Calculated properties

Calculations on the tetragonal Sn4S5(231) surface (No. 87) with r2SCAN+rVV10 yield an E_vac − EF of 4.58 eV.
Calculations on rhombohedral Bi2InSe4 (No. 166) with r2SCAN+rVV10, with independent particles yield a thin-film extinction coefficient (k) at λ = 193 nm of 1.48 and an index of refraction of the film at 193 nm of 0.93.
With r²SCAN, we obtain for rhombohedral YBiO3 (No. 161) a bulk modulus B0 of 48 GPa.
Calculations on orthorhombic RbTl3O5 (No. 62) with r2SCANh yield a volume of 16.7 A^3/atom.
With r2SCAN+rVV10, harmonic, we obtain for orthorhombic CsCuO (No. 63) a frequency of the lowest-lying optic mode at the Brillouin-zone centre (r²SCAN, imaginary taken as negative) of 44 cm-1, an ω_max(Γ) (r2SCAN, no LO-TO splitting) of 633 cm-1, a lowest wavenumber of the cell-doubling phonons calculated with r2SCAN (negative if imaginary) of 23 cm-1, a softest unstable phonon frequency calculated with the r2SCAN functional (negative, or 0 if there is none) of 0 cm-1, a maximum phonon frequency (r2SCAN) of 657 cm-1 and a r2SCAN phonon frequency averaged over all modes of 211 cm-1.
With r²SCAN, we obtain for monoclinic Pd5Si2 (No. 15) a magnetic moment per atom of 0.00 μB/atom.
With DD-r2SCANH with spin-orbit coupling, we obtain for rock-salt SrPo a minimum direct energy gap less the fundamental gap with the dielectric-dependent hybrid DD-r²SCANH of 0.25 eV.
When LiGaTe2 (I-42d) is measured, the band gap is 2.31 eV (chalcopyrite). Calculations on chalcopyrite LiGaTe2 (I-42d) with G0W0 with the Wannier-Mott model (from r2SCAN) (remark: with the binding by the Wannier-Mott model) yield a calculated Eg^opt (G0W0+BSE) of 2.93 eV and a lowest direct exciton energy (G0W0+BSE) of 2.93 eV.
With r2SCAN+rVV10, we obtain for tetragonal Ga4SnAs2Se (No. 121) a ρ_calc of 5.32 g cm⁻³, a decomposition energy (negative if stable) of 58 meV per atom and a cohesion energy of 3.38 eV/atom.
Calculations on orthorhombic Ca3Ti2O7 (No. 63) (wavelength: 589) with HSE06 with independent particles, at 589 nm yield an index of refraction at λ = 589 nm (HSE06, if hν is below the direct bandgap) of 2.11 and a birefringence Δn at 589 nm from the HSE06 band structure (for a photon energy below the direct gap) of 0.052.
In experiments on Ca5Hg3 (I4/mcm), the formation enthalpy is -360 kJ/mol (298 K, Knudsen effusion mass spectrometry). Calculations on tetragonal Ca5Hg3 (No. 140) with r²SCAN yield an E_f of -0.48 eV/atom.
With r2SCANh, we obtain for monoclinic KCaSiO3(OH) (No. 4) a magnetic moment per atom of 0.00 μB/atom.
Calculations on the rhombohedral Zr3N(10-10) surface (No. 167) with r²SCAN yield an E_vac − EF of 3.05 eV.
As measured, Ni (Fm-3m) has a volume of 10.94 Å³/atom (diffraction). With r2SCAN+rVV10, we obtain for Ni (non-spin-polarized) a volume of 10.3 A^3/atom.
With r2SCANh, we obtain for double perovskite Ba2LuSbO6 a calculated minimum vertical gap between the valence and conduction bands of 5.43 eV, a calculated Eg^SOC of 5.43 eV, a ρ_calc of 7.63 g cm⁻³ and a decomposition energy (negative if stable) of -122 meV per atom.
Calculations on orthorhombic TaTe3 (No. 63) with rev-vdW-DF2 yield an E_f of -0.28 eV/atom.